tetragonal HfTiO4 (I-4m2), at p = 5 GPa | PBE0 | calculated bandgap: 4.6 eV [expt.: HfTiO4 (orthorhombic, Pbcn): optical gap = 3.42 eV (film, as deposited, indirect allowed transition, XPS Hf:Ti 0.48:0.52, optical absorption)]
rhombohedral MoSe2 (R3m), same cell size and shape as MoS2 | rVV10 | calculated bandgap: 0.6 eV [expt.: MoSe2 (R3m): optical gap = 1.54 eV (nanostructure, 1 layer, photoluminescence)]
AlCoPtNi (Pmmm), +2% uniaxial strain along [001] | PBE | calculated bandgap: 0.0 eV
hexagonal K3In3Bi2 (P-6m2) | HSE06+D4 | calculated bandgap: 0.0 eV
trigonal HfSSe (P3m1) | HSE06@PBE | calculated bandgap: 1.1 eV
Ti2Si3C5 (R3m), -1.5% biaxial strain in the (0001) plane | PBE | calculated bandgap: 0.9 eV
cubic K3W4N12 (Im-3m), at p = 8 GPa | PBEsol | calculated bandgap: 0.0 eV
trigonal Ru6CN2 (P312) | PBEsol | calculated bandgap: 0.0 eV
trigonal WMoS4 (P-3m1), same cell size and shape as WMoSe4 | HSE06@PBE | calculated bandgap: 1.0 eV [expt.: unstrained WMoS4 (alloy, P63/mmc): band gap = 1.4 eV (photoluminescence at ambient conditions)]
tetragonal BaPbZr2O6 (P4/mmm), +1% (001) biaxial strain, out-of-plane dimension fixed | HSE06@PBE | calculated bandgap: 4.6 eV
SnSi5C6 (Cm), -3% biaxial strain in the (001) plane | HSE06@PBE | calculated bandgap: 2.1 eV
tetragonal SiO2 (I41/amd) | GW (G0W0@PBE) | calculated bandgap: 8.7 eV [expt.: SiO2 (amorphous, fused silica): band gap = 9.0 eV (298 K)]
orthorhombic TaSnS4 (Cmmm) | PBEsol | calculated bandgap: 0.0 eV
trigonal RuWCN (P3m1) | PBE | calculated bandgap: 0.0 eV
rhombohedral YGa3O6 (R3) | RPBE | calculated bandgap: 2.7 eV
monoclinic Rb2GeS3 (C2/m), biaxial ε∥ = +0.5%, (100) plane | PBE0@PBE | calculated bandgap: 4.0 eV
monoclinic Nb3AsP2 (Cm), +4.5% (001) biaxial strain, out-of-plane dimension fixed | PBEsol | calculated bandgap: 0.0 eV
monoclinic Li6SiMoO8 (Pm) | HSE06@PBE | calculated bandgap: 4.6 eV
tetragonal TiWRuAg (P4mm) | PBE | calculated bandgap: 0.0 eV
LaLuAl2O6 (R32), +2.4% biaxial strain in the (0001) plane, other dimensions held | HSE06@PBE | calculated bandgap: 6.6 eV
SrSbSe3 (R-3) | PBE+D3 | calculated bandgap: 1.2 eV
InAl3As4 (Cm) | GW (G0W0@PBE) | calculated bandgap: 1.9 eV
monoclinic Hf2VN3 (P21/m), AFM, alternating (010) planes | PBEsol | calculated bandgap: 0.0 eV
trigonal Al2PAs (P3m1), biaxial ε∥ = -1.5%, (11-20) plane | HSE06@PBE | calculated bandgap: 2.0 eV
rhombohedral MgZrSb2 (R-3m) | LDA | calculated bandgap: 0.0 eV
Sn3Ge5Se7Te (Pm), +1.8% shear strain between [100] and [010] | rev-vdW-DF2 (remark: doubtful: the k-points may have missed a band edge, or a crossing of bands) | calculated bandgap: 0.5 eV
InAlSb2 (P3m1), on the lattice of GaAlSb2 | HSE06 | calculated bandgap: 1.3 eV
AgBiO2 (P4mm) | vdW-DF2 (remark: doubtful: the gap is so narrow that the bands may be crossed or inverted) | calculated bandgap: 0.1 eV
hexagonal CO2 (P6222) | PBEsol | calculated bandgap: 6.2 eV
tetragonal Pb2ZnO3 (P4mm) | rev-vdW-DF2 | calculated bandgap: 1.5 eV
Pb3ZrSn2O9 (P4mm) | r2SCAN | calculated bandgap: 2.5 eV
tetragonal PbCd4S4Se (I-4m2), biaxial ε∥ = +3%, (100) plane | LDA | calculated bandgap: 0.9 eV